| Compound | Space group | Case | Theory | Remark | Atomic volume [Å³/atom] | lab value |
|---|---|---|---|---|---|---|
| CdHg<sub>2</sub>Se<sub>3</sub> | F222, orthorhombic | - | r²SCAN | - | 23.9 | - |
| Au4CuIn | F-43m | - | GGA-PBEsol | - | 18.6 | - |
| RuCo<sub>5</sub>Cu<sub>2</sub> | Immm, orthorhombic | - | GGA-PBEsol | - | 11.0 | - |
| Al2Se3 | Pna21 | -0.8% uniaxial strain along [100] | r²SCAN | - | 21.9 | unstrained Al2Se3 (Cc): volume = 24.63 Å³/atom (diffraction) |
| CaMn2P2 | I4/mmm | -0.5% biaxial strain in the (001) plane | MACE-MPA-0 (machine-learned potential) | - | 14.8 | - |
| ZnSb<sub>2</sub>O<sub>6</sub> (zinc antimonate) | C2/m, monoclinic | at a pressure of 15 GPa | GGA-PBEsol | - | 10.9 | ZnSb2O6 (P42/mnm) at ambient pressure: volume = 11.19 Å³/atom (diffraction) |
| Tl<sub>3</sub>VF<sub>7</sub> | Cm, monoclinic | - | PBE+U | - | 20.5 | - |
| PbZn<sub>4</sub>Te<sub>5</sub> | R-3m, rhombohedral | at a pressure of 3 GPa | GGA-PBEsol | - | 23.4 | - |
| Mg<sub>2</sub>Pt<sub>2</sub>ZnIn | P-4m2, tetragonal | at a pressure of 8 GPa | r²SCAN | - | 18.4 | - |
| BaMg2LaFe | P4/mmm | - | BEEF-vdW | - | 28.9 | - |
| VS | Pnma | -0.8% uniaxial strain along [100] | SevenNet-l3i5 (machine-learned potential) | - | 13.6 | unstrained VS (Pnma): volume = 14.11 Å³/atom (diffraction) |
| Ti2ZrRuN4 | P-6m2 | - | MS-PBEl | - | 10.6 | - |
| UB2C | R-3m | - | HSE | doubtful | 11.3 | - |
| NbCo5 | Cmmm | spins ferromagnetic | GGA-PBEsol | - | 11.2 | - |
| HfTa<sub>3</sub>Nb<sub>4</sub> | I4<sub>1</sub>/amd, tetragonal | - | r²SCAN | - | 18.5 | - |
| HfMnPtRh | F-43m, cubic | - | r²SCAN | - | 16.2 | - |
| Sn<sub>4</sub>C<sub>2</sub>TeSe | P-6m2, hexagonal | - | r²SCAN | - | 20.3 | - |
| CaRhAs | P213 | at 4 GPa | LDA | - | 19.8 | - |
| Pb<sub>2</sub>Cd<sub>2</sub>SSe<sub>3</sub> | R3m, rhombohedral | - | r²SCAN | - | 32.4 | - |
| C<sub>20</sub>H<sub>16</sub>Br<sub>2</sub> | P-1, triclinic | (001) in-plane biaxial strain of +0.8% | HSE06+D3 | - | 10.8 | unstrained C20H16Br2 (P-1): volume = 10.60 Å³/atom (133 K, diffraction) |
| NiTlSe | C2/m | - | HISS | - | 23.1 | - |
| Sc<sub>4</sub>IrPt<sub>2</sub>Zn | R-3m, rhombohedral | - | PET-OMAD-S (machine-learned potential) | - | 17.1 | - |
| Zr<sub>3</sub>TaAu<sub>8</sub> | Immm, orthorhombic | - | SevenNet-0 (machine-learned potential) | - | 18.8 | - |
| C<sub>18</sub>H<sub>16</sub>Cl<sub>2</sub>N<sub>4</sub>Pd | P-1, triclinic | at a pressure of 0.5 GPa | HSE06+D3 | - | 10.2 | C18H16Cl2N4Pd (P-1) at ambient pressure: volume = 10.83 Å³/atom (293 K, diffraction) |